DFT results

ordered Mg0.5Cd0.5S0.5Te0.5 in R3m
functional: DFT (PBE)
remark: doubtful
relative permittivity ε_r (electronic contribution, averaged over directions): 6.313
n_∞ (orientational average): 2.513

rutile SnO2 in P42/mnm
functional: DFT (PBEsol)
remark: without LO-TO splitting
highest-frequency Γ mode without LO–TO splitting: 720 cm^-1
lab value: highest zone-centre phonon 773 cm⁻¹ (rutile (cassiterite), Raman)

NbWMo6 in Pmmm, +3.6% uniaxial strain parallel to [100]
functional: DFT (PBE)
a: 3.293 Å
cell length b: 6.309 Å
unit cell dimension c: 6.310 Å
ρ_calc: 10.80 g/cm^3
nearest-neighbor distance averaged over all atoms: 2.765 Å
shortest W–neighbor distance in the first coordination shell: 2.774 Å

PdHgPb4 in I422, -1% uniaxial strain parallel to [001]
functional: PET-OMat-S (machine-learned potential)
cell volume per atom: 27 Å³ per atom

La2O2Sb2Se3S, isolated sheet
functional: DFT (PBE)
nearest-neighbor distance averaged over all atoms: 2.530 Å
distance between the outermost atomic planes: 11.29 Å
a: 4.080 Å
Sb-site bond distance averaged over the first neighbor shell: 2.773 Å

ordered InGa0.5Al0.5S3 in R3, ordered R3 structure with 88% unlike-atom pairs
functional: r2SCAN meta-GGA
remark: doubtful: it includes the strain energy of another functional's geometry
enthalpy of formation: -0.8 eV per atom

Mg2ZnO3 in I4/mmm, -0.8% biaxial strain in the (001) plane
functional: DFT (PBEsol)
cell volume per atom: 9 Å³ per atom

ordered PtS0.5Se1.5 in P3m1, +1.2% uniaxial strain parallel to [11-20]
functional: PBE+D3(BJ)
a: 3.725 Å
unit cell dimension c: 9.488 Å
ρ_calc: 9.524 g/cm^3
nearest-neighbor distance averaged over all atoms: 2.486 Å
shortest Pt–neighbor distance in the first coordination shell: 2.439 Å
longest center-to-vertex distance in the Pt coordination polyhedron: 2.521 Å

Zr4Co7Ge6 in Im-3m, +3% uniaxial strain parallel to [001]
functional: DFT (PBE)
theoretical energy band gap: 0.0 eV

YLuO3 in P2_1/m
functional: MACE-MPA-0+D3(BJ) (machine-learned potential)
K_0: 160 GPa

Co5Ni3Ge4 in Pmm2
functional: vdW-DF
magnetic moment per atom: 0.0 μB per atom

ordered WSe1.5Te0.5, isolated sheet, uniaxial strain ε_yy = +1.5%, y in-plane and ⊥ shortest lattice vector
functional: DFT (PBE)
a: 3.371 Å
cell length b: 5.929 Å
nearest-neighbor distance averaged over all atoms: 2.584 Å
distance between the outermost atomic planes: 3.555 Å
shortest W–neighbor distance in the first coordination shell: 2.552 Å
longest center-to-vertex distance in the W coordination polyhedron: 2.743 Å

ordered ZnS0.4Se0.4Te0.2 in I-4m2
functional: Stillinger-Weber (force field)
cell volume per atom: 23 Å³ per atom

RuCo in Cmmm
functional: r2SCAN meta-GGA
average DOS within approximately ±0.2 eV of the Fermi level: 1.022 states/eV per atom
Fermi-surface average of v_F: 4.704 10⁵ m/s
spin polarization around the Fermi energy: -23.84 %
maximum site-projected spin moment: 2.070 Bohr magnetons

Ba2ZrPbO6 in P4/mmm
functional: r2SCAN meta-GGA
VRH shear modulus G: 87.51 GPa
Young's modulus (Voigt–Reuss–Hill average): 219.4 GPa
c11: 290.3 GPa
c12: 76.38 GPa
c13: 77.37 GPa

Hf3TiS8 in P2/m, +1.5% biaxial strain in the (001) plane, other dimensions held
functional: optB88-vdW
theoretical energy band gap: 0.4 eV